We ran r2SCAN+U on monoclinic Ti2O2Te [No. 5] and found that its average volume per atom is 15 Å³ per atom. We ran PBEsol on YAuH2 [P4/nmm] and found that its average volume per atom is 12 Å³ per atom. When orthorhombic GeClF [No. 62] is calculated with r²SCAN, the average volume per atom is 22 Å³ per atom. When Pt3TeSe3 [R3m] is calculated with vdW-DF3-opt2, the average volume per atom is 21 Å³ per atom. We ran r²SCAN on YBi5Ti3MoO18 [P1] and found that its average volume per atom is 13 Å³ per atom. We ran r²SCAN on rhombohedral Ba7HfB6O18 [No. 148] and found that its average volume per atom is 15 Å³ per atom. When tetragonal Cu5Rb3Se5 [No. 129] is calculated with r2SCAN+rVV10, the average volume per atom is 22 Å³ per atom. When Sc3BSb [Pm-3m] is calculated with r²SCAN, the average volume per atom is 20 Å³ per atom. We ran r²SCAN on Cs4CdGa12Sb6P4 [I-43m] and found that its average volume per atom is 26 Å³ per atom. When SnO2 (P42/mnm) is measured, the volume is 11.92 Å³/atom (diffraction). We ran r²SCAN on ZrO2-type SnO2 and found that its average volume per atom is 11 Å³ per atom. When rhombohedral Al5Cu2Mn4CrSi6 [No. 166] is calculated with r²SCAN, the average volume per atom is 14 Å³ per atom. We ran r2SCAN+rVV10 on monoclinic HgCs2GeTe4 [No. 15] and found that its average volume per atom is 41 Å³ per atom.